With PBEsol, we obtain for NiAs-type PtSb a bulk elastic modulus of 141 GPa.
Calculations on fluorite-type PtIn2 with r²SCAN yield a mean atomic volume of 21.9 A^3/atom. Measurements on it find a volume of 21.48 Å³/atom (diffraction).
Calculations on LiZnGe in P63mc, hexagonal with r²SCAN yield a ρ0 × λ (∥ c) of 6.308 10⁻¹⁶ Ω m².
With HSE06, we obtain for In4As3Sb in I-42m, tetragonal a calculated smallest direct gap of 0.339 eV.
Calculations on chromium (Cr) in Im-3m, cubic with PBEsol yield a D(E) averaged from about 0.4 eV below to about 0.4 eV above EF of 0.741 states/eV per atom, a Hill-averaged shear modulus GH of 133.2 GPa, an E_VRH of 345.6 GPa, a c11 of 538.3 GPa, a c12 of 156.4 GPa and a c44 of 104.3 GPa. In the lab, it shows a shear modulus of 110 GPa (298 K), a Young's modulus of 290 GPa (wire), a C11 of 339.8 GPa (bcc, 298 K), a C12 of 66 GPa (single crystal) and a C44 of 99 GPa (bcc, 298 K).
Calculations on Sc2GaN3 in I4/mmm (on the lattice of Sc2AlN3) with PBEsol yield an average distance from each atom to its closest neighbor of 2.125 angstrom and a mean bond length between the Ga site and its 6 nearest neighbours of 2.170 angstrom.
With PBEsol, we obtain for indium phosphide (InP) (+1.2% uniaxial strain along [111]) an isotropic Poisson ratio (VRH) of 0.287, a polycrystalline longitudinal sound velocity of 4.761 km s⁻¹, an isotropic aggregate VS of 2.600 km s⁻¹ and a ΘD (elastic) of 292.9 K. When unstrained InP (F-43m) is measured, the Poisson's ratio is 0.36 and the longitudinal speed of sound is 5.16 km/s. When unstrained InP (zincblende, F-43m) is measured, the transverse speed of sound is 3.1 km/s (300 K) and the Debye temperature is 420 K (273 K, calorimetric).
Calculations on LaIn3 in Pm-3m, cubic (+4.5% uniaxial strain along [110]) with LDA (remark: doubtful) yield a mean Fermi speed of 6.072 10⁵ m/s.